tetragonal YMo₂Ga₄ in I4/mmm was studied in r2SCAN meta-GGA, where its mean atomic volume equals 16.8 Å^3/atom.
Within r2SCAN meta-GGA, tetragonal Ag₂MgSnS₄ in P-42m is found to have a mean atomic volume of 23.9 Å^3/atom.
When CaTiF5 (C2/c) is measured, the volume is 14.94 Å³/atom (293 K, diffraction). Within r2SCAN meta-GGA, monoclinic CaTiF₅ in C2/c is found to have a mean atomic volume of 14.9 Å^3/atom.
tetragonal SrZnBi₂ in I4/mmm (nonmagnetic calculation) was studied in r2SCAN meta-GGA, where its mean atomic volume equals 30.0 Å^3/atom.
ScSbO4 in Cmmm was studied in DFT (PBE), where its mean atomic volume equals 12.2 Å^3/atom.
SrCoF6 in R-3m was studied in r²SCAN+U, where its mean atomic volume equals 12.2 Å^3/atom.
Within r²SCAN+rVV10, NaLuTe2 in I41/amd is found to have a mean atomic volume of 29.4 Å^3/atom.
Within r²SCAN+U, monoclinic Na₈Cr₇WO₁₆ in P2/m is found to have a mean atomic volume of 10.4 Å^3/atom.
Measurements on CeTi2O6 (C2/c) find a volume of 12.28 Å³/atom (diffraction). Within r²SCAN+U, brannerite CeTi₂O₆ is found to have a mean atomic volume of 12.5 Å^3/atom.
tetragonal UAsN in I4/mmm was studied in r²SCAN+rVV10, where its mean atomic volume equals 17.9 Å^3/atom.
hexagonal YCuGe in P-6m2 was studied in r2SCAN meta-GGA, where its mean atomic volume equals 19.4 Å^3/atom.
Within r²SCANh, Zn3SiSb2Te2 in P-4m2 is found to have a mean atomic volume of 27.9 Å^3/atom.
monoclinic Cs₂Zn₃TeS₃ in Cc was studied in r²SCAN+rVV10, where its mean atomic volume equals 27.5 Å^3/atom.
Within r2SCAN meta-GGA, rhombohedral Rb₄Ge₄Si₃O₁₆ in R3m is found to have a mean atomic volume of 15.7 Å^3/atom.
Within r2SCAN meta-GGA, Sr3La2Al2O7(O2)2 in I4/mmm is found to have a mean atomic volume of 12.9 Å^3/atom.
Within r²SCAN+rVV10, orthorhombic SrAuTeF in Cmme is found to have a mean atomic volume of 23.2 Å^3/atom.
Within DFT (PBE), cubic Ni₂BeSi in Fm-3m is found to have a mean atomic volume of 10.1 Å^3/atom.
Na2RhH2 in I4/mmm was studied in rev-vdW-DF2, where its mean atomic volume equals 13.0 Å^3/atom.
Within r²SCAN+rVV10, hexagonal KLi₂Bi in P6₃/mmc is found to have a mean atomic volume of 29.5 Å^3/atom.
Within r2SCAN meta-GGA, rhombohedral RbMgVO₄ in R3 is found to have a mean atomic volume of 19.0 Å^3/atom.
Within r²SCANh, triclinic Na₆Ni₃Sn₇O₂₀ in P-1 is found to have a mean atomic volume of 12.7 Å^3/atom.
Within r²SCAN+U, cubic Ba₂CrPuO₆ in Fm-3m is found to have a mean atomic volume of 14.2 Å^3/atom.
Experimentally, RbClO4 (Pnma) has a volume of 16.82 Å³/atom (diffraction). tetragonal RbClO₄ in P4₂/nmc was studied in r2SCAN meta-GGA, where its mean atomic volume equals 17.5 Å^3/atom.
trigonal Cu₂Co₉O₁₁ in P-3m1 was studied in r²SCAN+U, where its mean atomic volume equals 10.2 Å^3/atom.